Compound	Symmetry	System	Functional	Result	measured
barium bromide (BaBr2)	P-62m, #189	lattice parameters set to BaCl2 values	HSE06@PBE	calculated band gap 4.63 eV	-
BAlSb2	P3m1	-	DFT (r2SCAN)	electronic density of states near the Fermi level (within about 0.2 eV) 0.041 states/eV per atom	-
NbS2Se2W	P-6m2, #187	-	DFT (r2SCAN)	electronic density of states near the Fermi level (within about 0.2 eV) 0.428 states/eV per atom	-
HfW2Si6	C222	-	optB86b-vdW	volume 14.3 Å^3/atom	-
α-cristobalite germanium dioxide	P4_12_12, #92	under biaxial strain of -1.6% in the (110) plane	PBE+D3(BJ)	strain energy per atom 1.150 meV atom⁻¹; average in-plane normal stress (+ tensile, − compressive) -0.753 GPa	-
ordered Zr0.5Ti0.5C	P2/m, #10	-	DFT (PBEsol)	enthalpy of formation -0.06 eV atom⁻¹	-
rock salt strontium selenide	Fm-3m, #225	-	GW (G₀W₀@PBEsol)	calculated band gap 3.53 eV	band gap 3.81 eV (NaCl type, single crystal, 2 K, indirect, X conduction band to Γ valence band)
BaMnSb2	I4/mmm, #139	+0.75% uniaxial strain parallel to [110]	hybrid DFT (HSE06)	maximum local spin moment 4.341 Bohr magnetons	BaMnSb2 (I4/mmm): ordered moment 3.95 μB (for Mn, at 4 K, by neutron diffraction, on a single crystal)